Calculated properties

defect chalcopyrite cadmium gallium selenide in No. 82 was studied in DFT-PBEsol, where its theoretical band-gap energy equals 1.34 eV. When it is measured, the band gap is 2.43 eV. Within MS2, tetragonal GaAlN2 in No. 123 is found to have a theoretical band-gap energy of 1.21 eV. Within RPBE, KI in Fm-3m is found to have a theoretical band-gap energy of 4.25 eV. Experimentally, it has a band gap of 6.2 eV (rocksalt). Within DFT-PBEsol, Sc5AlN6 in C2/m (-0.5% biaxial strain in the (001) plane) (remark: doubtful: the gap is so narrow that the bands may be crossed or inverted) is found to have a theoretical band-gap energy of 0.04 eV. HfSnO4 in R-3m was studied in HSE06@PBE, where its theoretical band-gap energy equals 3.85 eV. tetragonal Sr2ZrSnO6 in No. 123 was studied in hybrid DFT (HSE06), where its theoretical band-gap energy equals 3.96 eV. Within hybrid DFT (HSE06), cinnabar mercury telluride is found to have a theoretical band-gap energy of 1.17 eV. Experiment gives HgTe (F-43m) a band gap of 0.0 eV (300 K). orthorhombic Pt7FeNi8 in No. 69 was studied in revPBE, where its theoretical band-gap energy equals 0.00 eV.